We ran DFT (r2SCAN) on tetragonal In$_2$PAs in P$\bar{4}$m2, No. 115 and found that its theoretical smallest direct gap is 0.519 eV. When monoclinic Ge$_2$STe in Cm, No. 8 (ε$_{biax}$ = +1% in the (001) plane) is calculated with PBEsol+SOC (remark: doubtful: the gap is so narrow that the bands may be crossed or inverted), the theoretical smallest direct gap is 0.546 eV. We ran HSE06@PBE on GeSi7C8 in Pm and found that its theoretical smallest direct gap is 3.003 eV. We ran hybrid DFT (HSE06) on tetragonal Hf$_2$SrBaO$_6$ in P4/mmm, No. 123 (under uniaxial strain of -2% in the [010] direction) and found that its theoretical smallest direct gap is 5.287 eV. When InAl2Sb3 in P3m1 is calculated with hybrid DFT (HSE06), the theoretical smallest direct gap is 1.360 eV. We ran GW (G0W0 from PBE) on SrCaAsI in Pmm2 and found that its theoretical smallest direct gap is 2.001 eV. We ran DFT (r2SCAN) on tetragonal TiAl$_2$PbO$_6$ in I$\bar{4}$2m, No. 121 and found that its theoretical smallest direct gap is 1.462 eV. When paraelectric LiNbO3 in R-3c (+1.5% biaxial strain in the (11-20) plane, other dimensions held) is calculated with PBE0@PBE, the theoretical smallest direct gap is 5.115 eV. Experimentally, unstrained LiNbO3 (R3c) has a smallest direct gap of 4.0 eV (single crystal, 298 K, direct transition). We ran PBE0 on rhombohedral Cs$_6$OBr$_4$ in R$\bar{3}$c, No. 167 (ε$_{biax}$ = -0.75% in the (10$\bar{1}$0) plane) and found that its theoretical smallest direct gap is 3.830 eV. We ran HSE06@PBE on M'-TaYO$_4$ in P2/c, No. 13 (ε$_{biax}$ = +0.8% in the (001) plane) and found that its theoretical smallest direct gap is 6.293 eV. As measured, unstrained TaYO4 (C2/c) has a band gap of 5.0 eV (transmittance). When orthorhombic TaBiPb$_2$O$_6$ in Amm2, No. 38 (ε$_{biax}$ = +0.8% in the (001) plane) is calculated with HSE06@PBE, the theoretical smallest direct gap is 2.958 eV. When trigonal Ga$_2$PAs in P3m1, No. 156 (external pressure of 4.5 GPa) is calculated with HSE06@PBE, the theoretical smallest direct gap is 1.796 eV. Measurements on GaP0.5As0.5 (alloy, F-43m) find a smallest direct gap of 2.04 eV (polycrystal, 1e+17 carriers per cm³, 300 K, electroreflectance). When rhombohedral Sr$_2$SiCO$_6$ in R32, No. 155 is calculated with HSE06@PBE, the theoretical smallest direct gap is 5.241 eV. When monoclinic SnGe$_3$O$_4$ in Pm, No. 6 is calculated with HSE03, the theoretical smallest direct gap is 2.209 eV. When orthorhombic In$_2$Sc$_2$YN$_5$ in Imm2, No. 44 (uniaxially strained by +1% along [100], zero transverse strain) is calculated with DFT-PBE, the theoretical smallest direct gap is 1.031 eV. We ran GW (G0W0 from PBE) on In2GaAlN4 in Pm and found that its theoretical smallest direct gap is 1.675 eV. We ran PW91 on a 2D sheet of PdPtSe$_2$S$_2$ (uniaxially strained by +1.5% along a shortest lattice vector, transverse dimensions unchanged) and found that its theoretical smallest direct gap is 1.361 eV. We ran GW (G0W0 from PBE) on zinc-blende CdS (under uniaxial strain of +2% in the [001] direction) and found that its theoretical smallest direct gap is 1.888 eV. Measurements on unstrained CdS (zincblende, F-43m) find a band gap of 2.4 eV (300 K, direct). When tetragonal AlZnScC$_2$ in P$\bar{4}$m2, No. 115 (external pressure of 6 GPa) is calculated with revTPSS, the theoretical smallest direct gap is 0.431 eV. We ran optB86b-vdW on tetragonal ZrSi$_5$N$_8$ in I$\bar{4}$, No. 82 (ε$_{biax}$ = +0.75% in the (001) plane) and found that its theoretical smallest direct gap is 3.477 eV. We ran DFT (LDA) on pyrite-type CdSe2 in Pa-3 and found that its theoretical smallest direct gap is 0.710 eV. When Ba2SrTi3O9 in Cmmm (at 20 GPa) is calculated with WC, the theoretical smallest direct gap is 2.011 eV. When monoclinic GeSiN$_2$O in Cm, No. 8 is calculated with HSE03, the theoretical smallest direct gap is 5.031 eV. We ran GW (G0W0 from PBE) on trigonal Al$_2$GaPAs$_2$ in P3m1, No. 156 (+2.25% equibiaxial strain in (0001), other strain components zero) and found that its theoretical smallest direct gap is 1.374 eV.